Calculated properties

Task: estimate the GGA-PBEsol result for Cu3Ni3Sn2 (space group Pm) (-1.5% strain applied along the [001] axis).
Answer: volume 13.0 Å³ per atom

Q: What does MACE-MPA-0 (machine-learned potential) give for AuCs2I6Sb (space group P4/mmm)?
A: The volume is 45.4 Å³ per atom.

Q: What does r²SCAN give for GaIn3S4 (space group I-42m)?
A: The volume is 24.6 Å³ per atom.

Q: What does r²SCAN give for Pb8SiSn (space group Cm)?
A: The volume is 38.7 Å³ per atom.

Q: What does rVV10 give for MoO6W (space group Pm) (-3% equibiaxial strain in (001))?
A: The volume is 12.8 Å³ per atom.

Task: estimate the GGA-PBE result for cubic CsPbCl3 (space group Pm-3m) (+1.6% biaxial strain in the (111) plane).
Answer: volume 38.0 Å³ per atom
In the lab, unstrained CsPbCl3 (Pm-3m) shows a volume of 35.22 Å³/atom (diffraction).

Task: estimate the PBE+D3(BJ) result for Mg3S2Se (space group I-4m2).
Answer: volume 24.0 Å³ per atom

Task: estimate the Tersoff (force field) result for Ge5Si3 (space group Pmm2) (+1.5% strain applied along the [100] axis).
Answer: volume 21.8 Å³ per atom

Q: What does GGA-PBEsol give for Co5Fe7Ni2 (space group P2/m)?
A: The volume is 11.0 Å³ per atom.

Task: estimate the MACE-MPA-0 (machine-learned potential) result for GaH4Th2 (space group I4/mcm).
Answer: volume 13.4 Å³ per atom

Q: What does GFN1-xTB (tight binding) give for MoW7 (space group C2/m) (-0.8% strain applied along the [010] axis)?
A: The volume is 17.1 Å³ per atom.

Task: estimate the GGA-PBE result for GeO8Sn3 (space group C2/m).
Answer: volume 11.9 Å³ per atom